PET-OMAD-S (machine-learned potential) gives rock-salt InN (Fm-3m) (remark: without LO-TO splitting) an ω_max(Γ) of 296 cm^-1. Experiment gives InN (F-43m) a highest zone-centre phonon of 457 cm⁻¹ (film, Raman scattering).

MACE-MPA-0 (machine-learned potential) gives NbGe₂ (Fddd) (remark: without LO-TO splitting) an ω_max(Γ) of 255 cm^-1.

SevenNet-0 (machine-learned potential) gives InHF (F4̄3m) (remark: without LO-TO splitting) an ω_max(Γ) of 672 cm^-1.

PBE+D3 predicts that LiC (Immm) (remark: without LO-TO splitting) has an ω_max(Γ) of 1888 cm^-1. Experimentally, it has a highest zone-centre phonon of 1872 cm⁻¹ (powder, Raman at room temperature).

SevenNet-0 (machine-learned potential) gives ordered PbHf₀.₅Ti₀.₅O₃ (P4/mmm) (remark: without LO-TO splitting) an ω_max(Γ) of 715 cm^-1.

PET-OMat-S (machine-learned potential) predicts that Co₂PtPdSi₄ (Pm) (remark: without LO-TO splitting) has an ω_max(Γ) of 409 cm^-1.

PBE gives pyrochlore Lu2Hf2O7 (Fd-3m) (remark: without LO-TO splitting) an ω_max(Γ) of 793 cm^-1.

PBE gives ordered Ga₀.₅Al₀.₅N (P3m1) (-2.4% isotropic strain within the (112̄0) plane) (remark: without LO-TO splitting) an ω_max(Γ) of 782 cm^-1.